S$_4$SnTi [Imma, no. 74] / HSE06 / computed bandgap 0.57 eV
NbS$_4$Te$_4$W$_3$ [Pm, no. 6] / r2SCAN+D3(BJ) / N(E) within ~0.4 eV of E$_F$ 0.333 states/eV per atom
LuNbO$_8$Si$_2$ [I$\bar{4}$m2, no. 119], +2.4% equibiaxial strain in (100) / PBEsol / c-axis length 6.069 Å / mass per unit volume 5.625 g cm⁻³ / mean NN distance 1.725 Å / d$_{min}$(O–first shell) 1.644 Å / maximum first-shell bond length around oxygen 1.661 Å / strain perpendicular to the (100) plane -1.176 %
CaCdS$_8$Zn$_6$ [P$\bar{4}$2m, no. 111] / PBE / hole effective mass m$_h$* harmonically averaged over directions 0.508 m_e
AlInSb$_2$ [P3m1, no. 156] / PET-OMat-S (machine-learned potential) / volume 33.3 A^3/atom
MoNb$_2$S$_8$W [Cm, no. 8], ε_[001] = -4.5%, uniaxial / LDA / volume 17.1 A^3/atom
titanium(II) bromide, two-dimensional (2D) nanosheet, uniaxial strain ε$_{xx}$ = +2.4%, x ∥ shortest lattice vector / r2SCAN+rVV10 / E(ε) − E(0) 4.282 meV per atom / 2D uniaxial stress σ (positive in tension) 1.596 N/m
zinc blende gallium monophosphide [F$\bar{4}$3m, no. 216] / PBEsol+D3(BJ) / volume 19.6 A^3/atom [measured: volume 20.24 Å³/atom (diffraction)]